Computed values

formula	space group	case	functional	remark	result	measured
GeO$_{8}$SiSn$_{2}$	#65	-	DFT (PBEsol)	-	G$_{H}$ 116.6 GPa; VRH Young's modulus 298.4 GPa	-
RuNbO4	Cmmm	-1% biaxial strain in the (001) plane	DFT (PBEsol)	-	N(E) within ~0.2 eV of E$_{F}$ 0.637 states/eV per atom; strain energy 2.309 meV per atom; average of the two in-plane principal stresses (tension taken as positive) -3.410 GPa	-
Mg5S3Se2	R3m	-	PET-MAD-S 1.6+D3(BJ) (machine-learned potential)	-	bulk elastic modulus 55 GPa	-
In4YSc3N8	P3m1	-3% biaxial strain in the (11-20) plane	SevenNet-0 (machine-learned potential)	-	V/N 15.4 Å³/atom	-
Ni3Au3Sn2	R-3m	-	r²SCAN+rVV10	-	theoretical bandgap energy 0.00 eV	-
Ba$_{3}$O$_{9}$TaTi$_{2}$	#123	-	DFT (PBE)	-	enthalpy of formation -3.08 eV per atom	-
MoNb$_{2}$S$_{8}$W	#25	(010)-plane biaxial strain: -2%	DFT (r2SCAN)	-	N(E) within ~0.4 eV of E$_{F}$ 0.414 states/eV per atom	-
AsGa$_{7}$P$_{6}$	#44	+2% strain applied along the [100] axis	DFT-LDA	doubtful	conduction-band effective mass 0.08 m_e	-
2H-GeSi	-	-2.25% strain along [1-100], no Poisson relaxation	PET-MAD-S 1.6 (machine-learned potential)	without LO-TO splitting	highest-frequency Γ mode without LO–TO splitting 422 cm⁻¹	Si0.5Ge0.5 (diamond-type random alloy, Fd-3m): highest zone-centre phonon = 490 cm⁻¹ (film, 300 K, Raman scattering)
kyanite (Al$_{2}$O$_{5}$Si)	#2	-	DFT (PBEsol)	-	theoretical min. direct gap 5.662 eV	band gap = 9.4 eV (kyanite, 300 K, normal-incidence specular reflectance)
Mo	-	-	PW91	-	bulk elastic modulus 257 GPa	bulk modulus = 261.2 GPa
beta-HfMo2O8	C2/c	-	SevenNet-0 (machine-learned potential)	-	V/N 13.4 Å³/atom	-